Simulation summary

crystal & symmetry & system & theory & result & experimental value \\
\hline
VW8 & I4/mmm & (110) surface, 6.6 Å film & r2SCAN & mean distance to the nearest neighbour 2.664 Å; distance between the film's outermost nuclei 4.319 Å; shortest distance between two atoms 2.647 Å & - \\
ZrSSe & Pmn21 & sheet, 2 layers & HSE06+D3 & calculated band gap 1.45 eV & bulk ZrSSe (alloy, P-3m1): band gap 1.32 eV (optical absorption) \\
PbCs₂Cl₆ & P3̄m1 & - & N12 & mean electron mass 0.87 electron masses & - \\
(010)-oriented Ti₂N₂O surface & Cmc2₁ & 6.0 Å thick film & PBEsol & surface energy 1.42 J/m² & - \\